Calculated properties

1. LaSH (space group P4/nmm, #129), (100) surface, 4.1-Å-thick slab: DFT-r2SCAN calculated band gap 2.88 eV
2. AlIn4P5 (space group I-4, #82), (100) surface, 18.5-Å-thick slab: HSE06@PBE calculated band gap 1.63 eV [experimental value: Al0.2In0.8P (P63mc): band gap = 1.8 eV (nanostructure, 300 K, broad cathodoluminescence peak assigned to the shell)]
3. WTiAgNaO6 (space group R3, #146): LDA+U calculated band gap 1.08 eV
4. KYF4 (space group R-3m), (11-20) surface, 5.9 Å film: HSE06@PBE calculated band gap 8.37 eV
5. 4H-Ge, (0001) surface, 19.7-Å-thick slab passivated with hydrogen: DFT (LDA) calculated band gap 0.00 eV
6. SnSi2CGe2 (space group I-4m2, #119), (100) surface, 5.5-Å-thick slab: DFT-PBEsol calculated band gap 0.00 eV
7. AlGa5P6 (space group Pm, #6): GW (G₀W₀@PBE) calculated band gap 2.14 eV
8. AlYO3 (space group R-3c, #167): HSE06@PBE calculated band gap 7.03 eV
9. HfZrSiO6 (space group P2, #3): DFT-r2SCAN calculated band gap 5.21 eV
10. Bi3Na (space group P63/mmc, #194): PBE+D3(BJ) calculated band gap 0.00 eV
11. LiBi (space group P4/mmm), (110) surface, 14.1 Å film: DFT-r2SCAN calculated band gap 0.00 eV [experimental value: bulk LiBi (α, L1_0, P4/mmm): band gap = 0 eV (a metal, no gap)]
12. Si3CGe2 (space group P3m1, #156), (11-20) surface, 7.2-Å-thick slab: DFT (LDA) calculated band gap 0.00 eV
13. ZnCd2S3 (space group P3m1, #156), (11-20) surface, 8.1-Å-thick slab: DFT-PBE calculated band gap 1.83 eV
14. In2TeSe (space group R3m, #160), freestanding sheet, 1 monolayer: DFT-HSE06 calculated band gap 1.92 eV
15. Ru2FePb (space group Fm-3m), (110) surface, 8.8 Å film: DFT-r2SCAN calculated band gap 0.00 eV
16. CuIrRb3CsC4 (space group P3m1, #156): HSE03 calculated band gap 1.17 eV
17. VTaO5 (space group P21/m, #11), (010) surface, 3.7-Å-thick slab: DFT-PBEsol calculated band gap 1.86 eV
18. CuCoSi2 (space group Pmc21, #26), (010) surface, 5.8-Å-thick slab: DFT (LDA) calculated band gap 0.00 eV
19. Ga8Te4SeS3 (space group P3m1, #156): PBE+D3(BJ) (remark: doubtful: the gap is so narrow that the bands may be crossed or inverted) calculated band gap 0.05 eV
20. Si2As2O (space group Cmc21, #36): DFT-HSE06 calculated band gap 1.72 eV
21. HfTiO4 (space group I41md): DFT-PBEsol calculated band gap 2.32 eV [experimental value: HfTiO4 (orthorhombic, Pbcn): optical gap = 3.42 eV (film, as deposited, indirect allowed transition, XPS Hf:Ti 0.48:0.52, optical absorption)]
22. InScN2 (space group P4/mmm, #123): PBE+D2 calculated band gap 0.63 eV
23. wurtzite GaP (space group P63mc, #186), (11-20) surface, 7.8-Å-thick slab: HSE06@PBE calculated band gap 2.43 eV [experimental value: GaP (wurtzite, P63mc): band gap = 2.13 eV (nanostructure, 4 K)]
24. SnSi2Ge3 (space group I-4m2, #119): HSEsol calculated band gap 0.72 eV